Simulation summary

Compound, Symmetry, System, Method, Remark, Result, measured
lead telluride (PbTe), -, sheet, optB88-vdW, -, conduction band minimum below the vacuum level 3.46 eV, -
zirconium titanate (ZrTiO₄), "I4̄m2, no. 119", "+1% strain along the [110] axis, no transverse cell relaxation", PBEsol, -, mean nearest-neighbor separation 1.985 Å; shortest O nearest-neighbour distance 1.968 Å; longest center-to-vertex distance in the O coordination polyhedron 2.170 Å, -
Cd2SeTe, P-4m2, -, SevenNet-0 (machine-learned potential), -, volume per atom 33.1 Å^3/atom, -
GeSi₅, "P3m1, no. 156", -, GFN1-xTB (tight binding), -, volume per atom 22.3 Å^3/atom, -
columbite titanium dioxide, -, -, PBEsol, -, volume per atom 10.2 Å^3/atom, TiO2 (P42/mnm): volume 10.38 Å³/atom (diffraction)
Ba₂Au₃Sb₃O₈, "R32, no. 155", at a pressure of 2.5 GPa, PBE+rVV10L, -, density of states within about 0.4 eV of the Fermi energy 0.371 states/eV per atom, -
SnGe, R-3m, +3% biaxial strain in the (0001) plane, LDA, "doubtful: the k-mesh, or the interpolation on it, may be too coarse", density of states within about 0.2 eV of the Fermi energy 0.071 states/eV per atom, -
cubic barium zirconate, "Pm3̄m, no. 221", at a pressure of 12 GPa, PBE, -, frequency of the lowest Γ-point optical mode (negative values denote imaginary frequencies) 123.0 1/cm, -
Pb2GaNbO6, Amm2, -, PBE, -, computed E_gap 2.26 eV, -
WPdGe, "P6̄2m, no. 189", -, LDA (VWN), -, density of states within about 0.2 eV of the Fermi energy 0.711 states/eV per atom, -
CuGaBr4, -, "sheet, +4% biaxial strain in its plane", optB88-vdW, -, IP 5.76 eV, -
ScAlN₂, "P3m1, no. 156", fixed GaAlN₂ cell, GW (G₀W₀@PBE), -, computed E_gap 4.35 eV, -